Calculated properties

When the (010) surface of Ca2ZrO4 in Pbam (9.8 Å film) is calculated with r2SCAN, the electron affinity is 1.21 eV.
When Ag2Hg4InGaSe8 in Pm, monoclinic is calculated with MS0 (remark: doubtful: it includes the strain energy of another functional's geometry), the formation energy is -0.31 eV per atom.
We ran r2SCAN on a substitutional S impurity at the P site (S_P) in YCo2SiP in I4mm, tetragonal (1 of 5 replaced) (remark: doubtful) and found that its substitution energy is 0.56 eV.
When a neutral F vacancy defect (Vac_F) (site 2 of 3) in PtInF6 in P-1, triclinic (32-atom host supercell, chemical potentials taken from the elemental phases) is calculated with HSE06 (remark: doubtful: it includes the strain energy of another functional's geometry), the formation energy is 1.30 eV.
We ran r2SCAN on a substitutional Cd impurity at the Zn site (Cd_Zn) in SrIrZnO5 in C2/c, monoclinic (1 of 4 replaced) and found that its lattice constant a is 6.623 Å, its lattice constant b is 9.496 Å, its lattice constant c is 7.307 Å, its mean distance from the doped site to its 4 nearest neighbours is 2.102 Å and its change in volume per atom is 1.585 %.
We ran HSE06 on Hf2NbGa(110) surface in P4/mmm, tetragonal (t_film = 12.1 Å) (remark: doubtful: it includes the strain energy of another functional's geometry) and found that its surface energy is 1.95 J/m².
We ran r2SCAN on a neutral Pt-on-Se antisite (Pt_Se) (site 3 of 4) in TiSnPt2Se8 in C2/m, monoclinic (24-atom host supercell, chemical potentials taken from the elemental phases) (remark: doubtful: it includes the strain energy of another functional's geometry) and found that its formation energy is 1.19 eV.
We ran r²SCAN+rVV10 on AcAuAsH in P3m1, trigonal and found that its computed gap between filled and empty levels is 0.105 eV.
When Pd substituting for Ta in Ta in Im-3m (1 in 32) is calculated with PBEsol (remark: doubtful), the density of states within about 0.4 eV of the Fermi level is 1.194 states/eV per atom.
We ran optPBE-vdW on a neutral Na vacancy in Na2SrO2 in P-3m1 (45-atom cell) and found that its net spin moment of the cell is 0.998 μB and its largest spin moment on one atom is 0.090 μB.
We ran HSE12s on a substitutional Fe impurity at the Cu site (Fe_Cu) in YZrCu4Si4 in P4/mmm, tetragonal (x_Fe = 12.5%) and found that its density of states within about 0.4 eV of the Fermi level is 0.200 states/eV per atom, its spin polarisation near the Fermi level is -13.78 % and its largest spin moment on one atom is 2.572 μB.
We ran PBEsol+D3(BJ) on an atomically thin sheet of Sb6S3Se2Te4 in Cm, monoclinic (2 layers thick) (remark: doubtful) and found that its ionization potential is 4.76 eV.
Experimentally, undoped Sc2S3 (Fddd) has a band gap of 2.53 eV (powder, diffuse reflection spectroscopy). We ran HSE06 on a substitutional Au impurity at the Sc site (Au_Sc) (site 1 of 2) in scandium sesquisulfide in Fddd, orthorhombic (1 of 16 replaced) and found that its computed widest gap near the Fermi level is 1.707 eV and its computed gap between filled and empty levels is 1.707 eV.
When a substitutional In impurity at the Sn site (In_Sn) in SnSiTe3 in P-1, triclinic (1 of 6 replaced) is calculated with r2SCAN, the lattice constant a is 4.166 Å, the lattice constant b is 8.011 Å, the lattice constant c is 10.78 Å, the mean distance from the doped site to its 6 nearest neighbours is 3.160 Å and the change in volume per atom is -1.010 %.
We ran PBEsol on Ti2VSi2Ge in Cmmm, orthorhombic and found that its formation energy is -0.50 eV per atom.
When an atomically thin sheet of In2SeS is calculated with LDA, the ionization potential is 6.31 eV.